Computed values

Calculations on ordered Ba<sub>0.75</sub>Sr<sub>0.25</sub>Te (Pm-3m, No. 221) (+2% strain along the [110] axis, no transverse cell relaxation) with GGA-PBEsol yield an electron effective mass m* of 0.36 m0. Calculations on Mn<sub>3</sub>VO<sub>8</sub> (Pmmm, No. 47) (+1% isotropic strain within the (010) plane) with MACE-MPA-0 (machine-learned potential) yield an E<sub>strained</sub> − E<sub>unstrained</sub> of 1.901 meV/atom and a mean in-plane normal stress in the tension-positive convention of 2.951 GPa. With SevenNet-l3i5+D3(BJ) (machine-learned potential), we obtain for a nanosheet of ordered Ge<sub>0.5</sub>Sn<sub>0.5</sub>Se<sub>2</sub> (+3.2% in-plane biaxial strain) an E<sub>strained</sub> − E<sub>unstrained</sub> of 17.71 meV/atom and an avg. in-plane σ<sub>2D</sub> (tension > 0) of 2.008 N/m. With GGA-PBE, we obtain for GaAlY<sub>2</sub>O<sub>6</sub> (R3, No. 146) (remark: doubtful) a direction-averaged hole mass m<sub>h</sub> (harmonic mean) of 1.854 m0. With GGA-PBE, we obtain for TiHfSiGeO<sub>8</sub> (I-4m2, No. 119) (remark: doubtful) an electron effective mass m* of 3.00 m0. With GGA-PBEsol, we obtain for hcp Co (P6<sub>3</sub>/mmc, No. 194) (-1% isotropic strain within the (0001) plane) an average volume per atom of 10 Å³/atom. In experiments on unstrained Co (P63/mmc), the volume is 11.08 Å³/atom (diffraction). Calculations on Al<sub>4</sub>P<sub>3</sub>N (P-43m, No. 215) with GFN1-xTB (tight binding) yield an incompressibility of 73 GPa. With GGA-PBEsol, we obtain for NiCoMo<sub>2</sub>Si<sub>2</sub> (R-3m, No. 166) (+2% isotropic strain within the (0001) plane) an average volume per atom of 14 Å³/atom. With HSE, we obtain for Mg<sub>2</sub>SrCO (P3m1, No. 156) a calculated bandgap energy of 0.2 eV. With HSEsol, we obtain for a nanosheet of ordered SnS<sub>1.25</sub>Se<sub>0.75</sub> (uniaxial ΔL/L<sub>0</sub> = +0.5% along the in-plane direction orthogonal to a shortest lattice vector) (remark: doubtful) an electron affinity of 4.9 eV. Calculations on ReSTe (F-43m, No. 216) with HSE yield a calculated bandgap energy of 0.6 eV. Calculations on ordered CdTe<sub>0.75</sub>Se<sub>0.25</sub> (P-43m, No. 215) (+1.5% isotropic strain within the (111) plane) with PBE+D3(BJ) (remark: without LO-TO splitting) yield a highest-frequency Γ mode without LO–TO splitting of 164 1/cm. Calculations on Fe<sub>2</sub>Na<sub>2</sub>F<sub>7</sub> (Imm2, No. 44) with PBE+U yield an average volume per atom of 14 Å³/atom. Calculations on CdZnTe2 (P3m1) with GGA-PBEsol yield an average volume per atom of 32 Å³/atom. With rVV10, we obtain for ScBN<sub>2</sub> (P-3m1, No. 164) (cell parameters taken from AlBN<sub>2</sub>) (remark: doubtful) a density of states N(E) averaged over approximately E<sub>F</sub> ± 0.2 eV of 0.532 states/eV per atom. With PET-OMAD-S (machine-learned potential), we obtain for Hg<sub>3</sub>CuS<sub>4</sub> (Pmm2, No. 25) (+2% isotropic strain within the (010) plane) an average volume per atom of 23 Å³/atom.